Calculations on cubic GaSb (ε_biax = +1.5% in the (110) plane) with PBE+D3 yield a volume per atom of 30 Å3/atom.

With MACE-MPA-0 (machine-learned potential), we obtain for Cr3Si-type Nb3Sb (at 3 GPa) a volume per atom of 19 Å3/atom. Measurements on Nb3Sb (Pm-3n) at ambient pressure find a volume of 18.24 Å³/atom (diffraction).

Calculations on InAlP2 (P-4m2) with GFN1-xTB (tight binding) yield a volume per atom of 24 Å3/atom.

With PET-OMAD-S (machine-learned potential), we obtain for SrIr2 (Fd-3m) a volume per atom of 19 Å3/atom.

Calculations on YScGaN3 (P3m1) (ε_biax = -0.75% in the (0001) plane) with PET-MAD-S 1.6 (machine-learned potential) yield a volume per atom of 12 Å3/atom.

Calculations on Cd2TiSnO6 (R3) with DFT-PBEsol yield a volume per atom of 12 Å3/atom.

With DFT (r2SCAN), we obtain for HfVGe2 (P4/mmm) (remark: not the ground state; doubtful) a volume per atom of 18 Å3/atom.

With EAM (force field), we obtain for B11 TiAg (ε_biax = +1.5% in the (001) plane) a volume per atom of 18 Å3/atom. In experiments on unstrained TiAg (P4/mmm), the volume is 17.17 Å³/atom (diffraction).

With PBE+D3(BJ), we obtain for fluorite-type HgF2 ([111] axis strained uniaxially by -2.4%) a volume per atom of 15 Å3/atom. As measured, unstrained HgF2 (Fm-3m) has a volume of 14.17 Å³/atom (diffraction).

With rev-vdW-DF2, we obtain for zinc blende ZnSe ([001] axis strained uniaxially by -2.4%) a volume per atom of 23 Å3/atom. In the lab, unstrained ZnSe (F-43m) shows a volume of 22.76 Å³/atom (diffraction).

With AM05, we obtain for antiperovskite ZnCNi3 a volume per atom of 10 Å3/atom.

With PET-OMat-S (machine-learned potential), we obtain for cubic BAs (F-43m) (ε_biax = -1.6% in the (111) plane) a volume per atom of 14 Å3/atom. Experiment gives unstrained BAs (F-43m) a volume of 13.63 Å³/atom (diffraction).

Calculations on CsAu (Pm-3m) (ε_biax = -1.2% in the (110) plane) with SevenNet-0 (machine-learned potential) yield a volume per atom of 41 Å3/atom. As measured, unstrained CsAu (Pm-3m) has a volume of 38.71 Å³/atom (diffraction).

Calculations on Al4AsSb3 (P-4m2) with DFT-PBEsol yield a volume per atom of 28 Å3/atom.

Calculations on inverse perovskite Sr3NSb (ε_biax = +2.4% in the (111) plane) with PET-OMAD-S+D3(BJ) (machine-learned potential) yield a volume per atom of 27 Å3/atom.

With MS2, we obtain for cubic perovskite CsCaF3 a volume per atom of 19 Å3/atom.

Calculations on D022 NbPd3 (I4/mmm) with DFT-PBEsol yield a volume per atom of 15 Å3/atom. Experiment gives it a volume of 15.01 Å³/atom (diffraction).

With DFT (r2SCAN), we obtain for body-centered cubic Mo a volume per atom of 16 Å3/atom. Measurements on Mo (Im-3m) find a volume of 15.58 Å³/atom (diffraction).

With DFT (LDA), we obtain for Mg2Si (Fm-3m) a volume per atom of 20 Å3/atom. Experiment gives Mg2Si (Fm-3m) a volume of 21.34 Å³/atom (diffraction).

With LAK, we obtain for InGaAlN3 (P3m1) a volume per atom of 13 Å3/atom.

With DFT-PBE, we obtain for B1 CaO a volume per atom of 14 Å3/atom. In the lab, it shows a volume of 13.91 Å³/atom (diffraction).

With SCAN, we obtain for rock salt HfC (Fm-3m) a volume per atom of 12 Å3/atom.

Calculations on rutile HfO2 with DFT-PBE yield a volume per atom of 13 Å3/atom. As measured, HfO2 (P21/c) has a volume of 11.53 Å³/atom (diffraction).

With DFT-PBE, we obtain for AlB2-type ScB2 a volume per atom of 10 Å3/atom. In the lab, it shows a volume of 10.08 Å³/atom (diffraction).